Task: estimate the HSE06 result for LiNi2Al (P4/mmm).
Answer: calculated energy gap 0.00 eV

Q: What does PBEsol give for CuCd2GaS4 (I-42m) (under uniaxial strain of -0.5% in the [001] direction)?
A: The CBM effective mass is 0.10 m₀.

Task: estimate the PBEsol result for MgCoO2 (Pmmm).
Answer: lattice parameter a 2.892 Å, b 2.988 Å, lattice constant c 4.216 Å, ρ 5.253 g/cm^3 and average distance from each atom to its closest neighbor 2.079 Å

In the lab, unstrained NpAl3 (AuCu3 type, Pm-3m) shows an ordered moment of 1.2 μB (for Np, neutron diffraction or Mössbauer).
Q: What does LDA (VWN) give for NpAl3 (Pm-3m) (+4.5% uniaxial strain along [110]) (remark: not the ground state)?
A: The electronic DOS in a window of about ±0.2 eV centered on the Fermi energy is 1.992 states/eV per atom, the average Fermi velocity is 1.164 10⁵ m/s, the spin polarization near the Fermi level is 73.27 % and the maximum site-projected spin moment is 3.355 μ_B.

Q: What does vdW-DF3-opt2 give for BaYCu2Ga2 (P-3m1)?
A: The electronic DOS in a window of about ±0.2 eV centered on the Fermi energy is 0.737 states/eV per atom.

Q: What does r²SCAN give for Ni3Ag6InSb (Cm) (uniaxial [010] strain of +1%, laterally clamped)?
A: The electronic DOS in a window of about ±0.4 eV centered on the Fermi energy is 0.498 states/eV per atom.

Q: What does LDA give for KInBr3 (R3) (lattice fixed to that of KInCl3)?
A: The hole effective mass mh* harmonically averaged over directions is 0.793 m₀.

Task: estimate the HSE06+D3(BJ) result for C10H8N2S (P-1) (at 4.5 GPa).
Answer: calculated energy gap 3.70 eV

Task: estimate the r2SCAN+D3(BJ) result for XeF4 (I4/m) (at 2 GPa).
Answer: volume per atom 14.2 Å3/atom

Q: What does PET-OMat-S (machine-learned potential) give for Ni4AuAl3 (P4/mmm)?
A: The volume per atom is 12.6 Å3/atom.

Q: What does PBEsol+DMFT give for MnRuBr6 (C2/m) (-0.8% isotropic strain within the (010) plane)?
A: The calculated energy gap is 0.30 eV.

Task: estimate the PBEsol result for GaAlNSb (Pmc21).
Answer: electronic DOS in a window of about ±0.2 eV centered on the Fermi energy 0.216 states/eV per atom, modulus of rigidity (Hill average) 35.42 GPa, Hill Young's modulus EH 93.66 GPa, Poisson's ratio (Voigt–Reuss–Hill average) 0.322, longitudinal sound speed in the polycrystalline material 5.047 km s⁻¹ and shear sound speed (polycrystalline) 2.584 km s⁻¹

Q: What does r²SCAN give for Pt2AgIn4 (R-3m) (on the lattice of Ni2AgIn4)?
A: The electronic DOS in a window of about ±0.2 eV centered on the Fermi energy is 0.383 states/eV per atom, the modulus of rigidity (Hill average) is 17.98 GPa, the Hill Young's modulus EH is 51.82 GPa, the elastic stiffness constant C11 is 150.3 GPa, the elastic stiffness constant C12 is 142.9 GPa and the elastic stiffness constant C13 is 132.7 GPa.

Task: estimate the CHGNet 0.3.0 (machine-learned potential) result for Cu2CrGeSe4 (I-42m) (-3% isotropic strain within the (001) plane).
Answer: volume per atom 22.5 Å3/atom

Q: What does PBEsol+DMFT give for MnNi4Ge6 (I-42m)?
A: The maximum dynamically screened moment of a d shell in the paramagnetic state is 3.776 μ_B and the instantaneous d-shell moment (maximum over sites) is 3.883 μ_B.

Task: estimate the PBEsol result for Ba2Ag2Te2Se (C2/m).
Answer: volume per atom 32.4 Å3/atom

Task: estimate the PET-OMAD-S (machine-learned potential) result for ZnO2 (I41/amd).
Answer: energy difference ΔE with respect to the Pa-3 phase 569.1 meV/atom

Experiment gives unstrained BaMg2Si2O7 (C2/c) a volume of 13.19 Å³/atom (diffraction).
Q: What does PBEsol give for BaMg2Si2O7 (C2/c) (under uniaxial strain of -1% in the [100] direction)?
A: The volume per atom is 13.0 Å3/atom.

Q: What does SevenNet-l3i5 (machine-learned potential) give for Zr3TaIn2C2 (P3m1)?
A: The modulus of rigidity (Hill average) is 53.18 GPa, the Hill Young's modulus EH is 139.0 GPa, the elastic stiffness constant C11 is 191.8 GPa, the elastic stiffness constant C12 is 81.81 GPa, the elastic stiffness constant C13 is 83.10 GPa and the elastic stiffness constant C33 is 198.6 GPa.

Task: estimate the PBEsol result for Tm2PdPtAs2 (P-4m2).
Answer: ρ 10.49 g/cm^3, average distance from each atom to its closest neighbor 2.718 Å, lattice parameter a 4.455 Å, lattice constant c 6.298 Å and As-site bond length averaged over the 4 nearest neighbours 2.728 Å

Q: What does PBEsol give for CoNi7Si2Ge2 (Pm) (-2% isotropic strain within the (010) plane)?
A: The electronic DOS in a window of about ±0.4 eV centered on the Fermi energy is 0.487 states/eV per atom, the elastic strain energy is 8.084 meV/atom and the mean in-plane stress (negative in compression) is -6.190 GPa.

Task: estimate the MACE-MPA-0 (machine-learned potential) result for FePbGe (P42/mcm).
Answer: maximum phonon frequency at Γ (simulation cell) 182.7 cm-1 and configurational energy (Ima2 ordering taken as zero) 22.90 meV/atom

Q: What does PBEsol give for NiCuSn2 (P21/m)?
A: The formation enthalpy is -0.13 eV atom⁻¹.

Task: estimate the r²SCAN result for Ni5Ag3In4 (P3m1) (under uniaxial strain of +3% in the [11-20] direction).
Answer: average transverse strain -1.225 %

Task: estimate the DD-RSH-CAM result for C4O2Se4 (P21/c) (+1.5% isotropic strain within the (010) plane).
Answer: calculated minimum direct band gap 4.787 eV

Q: What does HSE06+D3 give for PbZnTe2 (R3m) (under biaxial strain of +2% in the (0001) plane, other dimensions fixed)?
A: The calculated minimum direct band gap is 1.119 eV, the elastic strain energy is 5.899 meV/atom and the mean in-plane stress (negative in compression) is 1.310 GPa.

Task: estimate the rVV10 result for C10H12N2O8S2 (P-1) (-1% isotropic strain within the (001) plane) (remark: doubtful).
Answer: CBM effective mass 4.28 m₀

Task: estimate the rVV10 result for ZrVS3Se (Pm).
Answer: bulk modulus B 38 GPa

Q: What does LDA give for B19 TiPt (Pmma)?
A: The formation enthalpy is -0.98 eV atom⁻¹.

Task: estimate the TM result for MgBeSnPbAs4 (C2) (C2 order) (remark: doubtful: it includes the strain energy of another functional's geometry).
Answer: formation enthalpy -0.11 eV atom⁻¹

Task: estimate the PBEsol result for VCu2 (Cmcm) (on the lattice of VAu2).
Answer: net magnetic moment μ 0.00 μ_B/atom

Task: estimate the r²SCAN result for Cu5Zn2Ga (I4/mmm) (+3.6% uniaxial strain along [110]).
Answer: volume per atom 12.4 Å3/atom